DFT results

## trigonal Na₂SnF₆ [P3̄1m, trigonal]
SG4 results
remark: doubtful: it includes the strain energy of another functional's geometry
formation energy per atom: -2.62 eV per atom

## CsCl-type CoSi, +0.5% uniaxial strain along [001]
r²SCAN results
density of states N(E) averaged over approximately EF ± 0.2 eV: 0.466 states/eV per atom
mean magnitude of the group velocity on the Fermi surface: 2.753 10⁵ m/s
near-EF spin polarization: -63.15 %
highest spin magnetic moment among all atomic sites: 0.971 Bohr magnetons
strain energy: 0.201 meV atom⁻¹
axial stress under uniaxial loading (tensile positive): 1.226 GPa

## orthorhombic NbHfB₂ [Amm2, orthorhombic]
r²SCAN results
formation energy per atom: -0.82 eV per atom

## tetragonal ZrGa₂Ge [P4/mmm, tetragonal]
PET-MAD-S 1.6 (machine-learned potential) results
remark: doubtful: it relaxed to a cell whose proportions differ from the given one's by over 8%
C44: 11.24 GPa
Poisson's ratio (Voigt–Reuss–Hill average): 0.378
longitudinal wave velocity of the polycrystalline aggregate: 4.112 km s⁻¹
polycrystalline transverse sound velocity: 1.822 km s⁻¹
Debye temperature derived from elastic moduli: 235.7 K

## L12 NbRu₃, -2.4% biaxial strain in the (111) plane, other dimensions held
HSE results
density of states N(E) averaged over approximately EF ± 0.2 eV: 0.828 states/eV per atom
mean magnitude of the group velocity on the Fermi surface: 6.400 10⁵ m/s
strain energy: 40.69 meV atom⁻¹
direction-averaged in-plane stress σip (positive for tension): -20.29 GPa

## monoclinic ZrTi₂S₂Se₄ [C2, monoclinic]
r²SCAN+rVV10 results
remark: without LO-TO splitting
highest-frequency Γ mode without LO–TO splitting: 332 1/cm

## 3R-TaSe₂ [R3m, rhombohedral], at 2 GPa
rVV10 results
cell volume per atom: 21.9 Å³/atom
expt.: TaSe2 (P63/mmc) at ambient pressure: volume 21.67 Å³/atom (diffraction)

## m-HfO₂, +3% uniaxial strain along [001], other dimensions held
GW (G0W0 from HSE06) results
computed E_gap: 6.23 eV
expt.: unstrained HfO2 (monoclinic, P21/c): band gap 6.0 eV (approximate)

## low-pressure Mg₃BN₃, -1.5% biaxial strain in the (0001) plane
HSE results
cell volume per atom: 12.1 Å³/atom
expt.: unstrained Mg3BN3 (P63/mmc): volume 12.46 Å³/atom (diffraction)

## Cd2SrO3 [P-3m1]
r²SCAN results
bulk modulus: 126 GPa

## monoclinic Ba₂CaSnS₄ [P2/m, monoclinic]
r²SCAN results
average distance d_avg from S to the 6 nearest atoms: 3.056 Å

## monoclinic Ce₂Co₂Si₃Ge₃ [C2, monoclinic]
HSE results
cell volume per atom: 16.4 Å³/atom

## trigonal W₃Se₄Te₂ [P3̄m1, trigonal]
GGA-PBEsol results
density of states N(E) averaged over approximately EF ± 0.2 eV: 0.311 states/eV per atom

## cubic Fr₂KLuI₆ [Fm3̄m, cubic]
SCAN results
remark: doubtful: it includes the strain energy of another functional's geometry
formation energy per atom: -1.78 eV per atom

## trigonal GePb₂Te₃ [P3̄m1, trigonal], at 2 GPa
DFT-LDA results
computed E_gap: 0.36 eV

## rhombohedral Nb₂Ti₃Mn [R3̄m, rhombohedral]
SevenNet-l3i5 (machine-learned potential) results
remark: doubtful: it relaxed to a cell whose proportions differ from the given one's by over 8%
cell volume per atom: 16.0 Å³/atom

## orthorhombic InVO₄ [Cmcm, orthorhombic], +1.6% uniaxial strain along [100], other dimensions held
GGA-PBEsol results
total (electronic + ionic) dielectric constant: 9.6

## tetragonal La₂W₄PbSiGe₂C₂ [I4mm, tetragonal]
rev-vdW-DF2 results
formation energy per atom: -0.14 eV per atom

## tetragonal TiNbGa₆ [P4/mmm, tetragonal]
HSE results
cell volume per atom: 15.6 Å³/atom

## hexagonal Zn₄InGaO₇ [P6₃/mmc, hexagonal], -1.2% biaxial strain in the (0001) plane
r²SCAN results
computed minimum direct band gap: 1.534 eV

## Sr2Ta2O7 [Cmcm], +3.38% shear strain between [100] and [001]
RS-DDH results
computed E_gap: 5.13 eV
expt.: unstrained Sr2Ta2O7 (Cmcm): band gap 4.5 eV

## orthorhombic ordered CdS₀.₅Te₀.₅ [Pmn2₁, orthorhombic], at 1.5 GPa
HSE results
computed E_gap: 1.28 eV

## tetragonal BaCaSb₂N₂ [P4̄m2, tetragonal]
r²SCAN results
remark: doubtful: two programs disagree under PBEsol
c-axis unscreened plasma energy: 1.617 eV
ρλ along the c-axis: 90.03 10⁻¹⁶ Ω m²

## SrCaCdAsSb [Cmc21]
GGA-PBEsol results
minimum optical phonon frequency ω_min at the Γ point (imaginary modes negative): 48.90 1/cm